B1WC gives Ge2Si (I-4m2) (+1.5% shear strain between [001] and [110]) a calculated minimum vertical band gap of 1.104 eV. r²SCAN+D3(BJ) gives Li2NaInCl6 (#146) ((10-10) plane strained biaxially by -1.6%) a calculated minimum vertical band gap of 4.404 eV. GAM gives Mg3Al2O6 (#160) (fixed Mg3Ga2O6 cell) a calculated minimum vertical band gap of 3.608 eV. Measurements on unstrained GaSe (P63/mmc) find a smallest direct gap of 1.97 eV (powder, diffuse reflectance). r²SCAN+D3(BJ) gives β-GaSe (P63/mmc) (+1.5% uniaxial strain along [1-100], other dimensions held) a calculated minimum vertical band gap of 1.333 eV. BLYP gives TiIrMgAl (F-43m) (on the lattice of TiIrZnAl) a calculated minimum vertical band gap of 1.200 eV. HSE06+D3(BJ) predicts that 1T-HfS2 (P-3m1) has a calculated minimum vertical band gap of 2.646 eV. HSE06 predicts that CsKPtH2 (#160) has a calculated minimum vertical band gap of 3.311 eV. SCAN predicts that aluminum orthoarsenate (#216) has a calculated minimum vertical band gap of 4.770 eV. Measurements on BN (hexagonal layered, P63/mmc) find a smallest direct gap of 6.36 eV (film, 300 K, photocurrent excitation spectroscopy). revM11 predicts that w-boron nitride ((11-20) plane strained biaxially by -0.5%) has a calculated minimum vertical band gap of 15.54 eV. TASK gives SnGeSi (#156) ((0001) plane strained biaxially by +2%) (remark: doubtful: the gap is so narrow that the bands may be crossed or inverted) a calculated minimum vertical band gap of 0.104 eV. DSH gives NaCu3S2 (#164) a calculated minimum vertical band gap of 3.097 eV. Hartree-Fock gives AlB2As3 (#119) (at 5 GPa) a calculated minimum vertical band gap of 7.249 eV.